First-principles data

crystal & symmetry & theory & remark & result & lab value \\
\hline
MnRbP & P4/nmm & BEEF-vdW & doubtful: this method may have relaxed the cell to another structure than the given one & density of states within about 0.2 eV of the Fermi energy 0.507 states/eV per atom; maximum local spin moment 3.243 μB & ordered moment 3.87 μB (powder, for Mn, 12.5 K, neutron diffraction) \\
L12 Co3Ta & - & HSE06 & - & density of states within about 0.2 eV of the Fermi energy 0.339 states/eV per atom; mean Fermi speed 5.149 10⁵ m/s & - \\